Compound	Space group	expt.	Theory	Result
AuCu intermetallic	P-6m2, #187	AuCu (phase not stated): formation enthalpy -0.0967 eV/atom (298.15 K)	RPA@r2SCAN	formation energy per atom 0.01 eV/atom
half-Heusler yttrium platinum antimonide	-	volume 23.05 Å³/atom (diffraction)	r2SCAN	cell volume per atom 23.8 Å³/atom